Calculated properties

Task: estimate the r²SCAN result for LaPtSb (F-43m).
Answer: cell volume per atom 26.7 Å3/atom

Task: estimate the GGA-PBE result for the (11-20) Sn2AuIrZr2 surface (R3m, no. 160) (slab thickness = 4.5 Å).
Answer: valence band maximum below the vacuum level 4.10 eV

Task: estimate the PET-OMAD-S (machine-learned potential) result for ZnSiSb2 (R3m, no. 160).
Answer: enthalpy of formation 0.11 eV atom⁻¹

Task: estimate the vdW-DF-C09 result for a nanosheet of 1T-titanium(IV) telluride (P-3m1, no. 164) (2L).
Answer: theoretical Eg 0.00 eV
As measured, bulk TiTe2 (P-3m1) has a band gap of 0 eV (metallic, no gap).

Q: What does r²SCAN give for the (110) surface of Heusler TiRu2Al (Fm-3m) (6.4 Å film)?
A: The theoretical Eg is 0.00 eV.

Q: What does revTPSS give for ordered In0.75Ga0.25Sb (P-43m, no. 215)?
A: The energy relative to the composition-weighted average of InSb and GaSb in their F-43m forms is 11.01 meV atom⁻¹.

Task: estimate the GGA-PBE result for iridium(IV) oxide (P4_2/mnm, no. 136).
Answer: N(E) within ~0.4 eV of EF 0.470 states/eV per atom

Task: estimate the r²SCAN+rVV10 result for B2NAs (C2/m).
Answer: N(E) within ~0.2 eV of EF 0.130 states/eV per atom

Q: What does HSE06@PBE give for SrCaZn4P4 (C2/m)?
A: The theoretical smallest valence-to-conduction band gap at the same k-point is 1.764 eV.

Task: estimate the GGA-PBE result for ordered GaAs0.8Sb0.2 (Imm2, no. 44) (remark: doubtful: it includes the strain energy of another functional's geometry).
Answer: enthalpy of formation -0.29 eV atom⁻¹

Task: estimate the PBE+D3(BJ) result for a nanosheet of ZrHf2S6 (R-3, no. 148) (2L).
Answer: valence band maximum below the vacuum level 6.33 eV

Task: estimate the rVV10 result for a sheet of GeBi2S2Te2 (R3m) (1 layer).
Answer: average nearest-neighbor distance 2.886 Å, z_max − z_min of the atomic positions 11.06 Å and a 4.192 Å